PbBi2Te4 [I-4m2, tetragonal]
functional: PBE
formation energy: -0.2 eV per atom
expt.: PbBi2Te4 (R-3m): formation enthalpy = -150 kJ/mol

InGaNAs [R3m, rhombohedral], under 2 GPa
functional: MACE-MPA-0 (machine-learned potential)
volume: 19 Å³ per atom

TaGe2 [I4/mmm, tetragonal], uniaxial [100] strain of +2%
functional: PBEsol
volume: 16 Å³ per atom
expt.: unstrained TaGe2 (P6222): volume = 15.79 Å³/atom (diffraction)

CdHgSnS4 [I-4, tetragonal]
functional: PET-OMat-S (machine-learned potential)
remark: without LO-TO splitting
highest zone-center phonon: 325 cm⁻¹

B2 RuAl
functional: r2SCAN
remark: without LO-TO splitting
highest zone-center phonon: 326 cm⁻¹

SrHgPCl [Pmm2]
functional: PBE
density: 5.000 g/cm³
mean distance to the nearest neighbour: 2.753 Å
lattice constant a: 4.492 Å
lattice constant b: 6.072 Å
lattice constant c: 4.319 Å
mean distance from the Cl site to its 6 nearest neighbours: 3.241 Å

TaSbO5 [Pm, monoclinic]
functional: PBEsol
volume: 14 Å³ per atom

hcp Re [P6_3/mmc, hexagonal], (11-20)-plane biaxial strain: +1%
functional: EAM (force field)
volume: 15 Å³ per atom
expt.: unstrained Re (P63/mmc): volume = 14.71 Å³/atom (diffraction)